Simulation summary

formula; symmetry; method; ΔE_f [eV/atom]; measured
Cs3NiO4; Pnma; r2SCAN+U; -1.12; -
AlSiP3; Pnma; r2SCAN meta-GGA; -0.32; -
FeIr; I41/amd; r2SCAN meta-GGA; -0.10; -
B2 YMg; Pm-3m; r2SCAN meta-GGA; -0.11; formation enthalpy = -25.2 kJ/mol, or -0.1306 eV/atom (powder)
CrF2 (chromium(II) fluoride); P21/c; r2SCANh; -2.87; formation enthalpy = -2.63 eV/atom (298 K)
CrNiRh; Cmmm; r2SCAN meta-GGA; -0.06; -
FeCo2Rh; Fm-3m; r2SCAN meta-GGA; -0.07; -
RhIrTe4; Pmn21; r2SCAN meta-GGA; -0.39; -
SbSCl7; Fmm2; r2SCAN+D4; -0.63; -
bracewellite (chromium oxyhydroxide); -; r2SCAN+rVV10; -1.98; Cr2O3(H2O) (phase not stated): formation enthalpy = -358 kcal/mol (298 K)
CsAlTi2O6; Immm; r2SCAN meta-GGA; -3.13; -
NdPb4Sb4; P3m1; r2SCAN+rVV10; -0.30; -
β-copper(I) azide; -; r2SCAN+rVV10; 0.54; CuN3 (I41/a): formation enthalpy = 281 kJ/mol
Rb2ScGaCl6; I4/m; r2SCAN+rVV10; -2.12; -
LiCuIn2Te4; I-4; r2SCAN+rVV10; -0.53; -
Al2Se3 (aluminum selenide); Pnma; r2SCAN+rVV10; -0.97; Al2Se3 (phase not stated): formation enthalpy = -135 kcal/mol, or -1.17 eV/atom (298 K)